DFT results

Q: What does SevenNet-0 (machine-learned potential) give for cubic Co1 Pb1 Ti2 in F-43m, cubic?
A: The atomic volume is 17 Å³ per atom.

Task: estimate the PBEsol result for BaMnNiSbAs in C2221.
Answer: atomic volume 22 Å³ per atom

Q: What does rev-vdW-DF2+U give for CaSb2TiO6 in R3?
A: The atomic volume is 15 Å³ per atom.

Q: What does SCAN give for tetragonal Cu4 In2 Mg1 Ti1 in P4/mmm, tetragonal?
A: The atomic volume is 15 Å³ per atom.

Q: What does HSE06+D3 give for fluorite-type SrCl2 in Fm-3m, cubic?
A: The atomic volume is 28 Å³ per atom.
As measured, it has a volume of 28.30 Å³/atom (diffraction).

Task: estimate the AM05 result for Ga3AlN3As in P3m1.
Answer: atomic volume 13 Å³ per atom

Task: estimate the PBEsol result for Ge13C in I-4m2 (-1% biaxial strain in the (001) plane).
Answer: atomic volume 21 Å³ per atom

Task: estimate the EAM (force field) result for tetragonal Au1 Cu1 Pd2 in P4/mmm, tetragonal.
Answer: atomic volume 15 Å³ per atom

Task: estimate the r²SCAN result for cubic Ba2 Nb1 O6 Rh1 in Fm-3m, cubic.
Answer: atomic volume 13 Å³ per atom

Task: estimate the vdW-DF3-opt2 result for ZrAuIn in F-43m (-1.5% biaxial strain in the (111) plane).
Answer: atomic volume 22 Å³ per atom

Task: estimate the HSE03 result for trigonal Pb4 S1 Se1 Te2 in P3m1, trigonal.
Answer: atomic volume 39 Å³ per atom

Q: What does LDA give for La6AlInC2 in Fm-3m?
A: The atomic volume is 27 Å³ per atom.

Task: estimate the PET-MAD-S 1.6 (machine-learned potential) result for Si3C in P3m1 (at 3 GPa).
Answer: atomic volume 14 Å³ per atom

Task: estimate the HSE06 result for CaZn4O5 in C2/m.
Answer: atomic volume 11 Å³ per atom

Task: estimate the r²SCAN result for orthorhombic Cs1 Te3 V1 in C2221, orthorhombic.
Answer: atomic volume 35 Å³ per atom

Q: What does TPSS give for cubic Cl3 In1 Mg1 in Pm-3m, cubic?
A: The atomic volume is 25 Å³ per atom.

Q: What does r²SCAN give for orthorhombic Bi1 Ni6 Sb1 in Cmmm, orthorhombic?
A: The atomic volume is 13 Å³ per atom.

Q: What does LDA+U give for LaYV2O8 in I-4m2?
A: The atomic volume is 14 Å³ per atom.

Q: What does WC give for cubic ZnS (uniaxial [110] strain of +2%)?
A: The atomic volume is 20 Å³ per atom.
Experiment gives unstrained ZnS (F-43m) a volume of 20.51 Å³/atom (diffraction).

Task: estimate the HISS result for tetragonal As1 Ge1 La1 Ru2 in I4mm, tetragonal.
Answer: atomic volume 18 Å³ per atom

Task: estimate the PBEsol result for MgAl2O4 spinel (uniaxial [111] strain of -1.5%).
Answer: atomic volume 9 Å³ per atom
When unstrained MgAl2O4 (Fd-3m) is measured, the volume is 9.45 Å³/atom (diffraction).

Task: estimate the HSE06+D3(BJ) result for trigonal Hf1 Mo1 S3 Te1 in P3m1, trigonal (at a pressure of 3 GPa).
Answer: atomic volume 19 Å³ per atom

Task: estimate the Stillinger-Weber (force field) result for tiemannite (HgSe).
Answer: atomic volume 28 Å³ per atom
In experiments on it, the volume is 28.15 Å³/atom (diffraction).

Task: estimate the vdW-DF-cx result for tetragonal Ag4 Br5 Li1 in I4/m, tetragonal.
Answer: atomic volume 22 Å³ per atom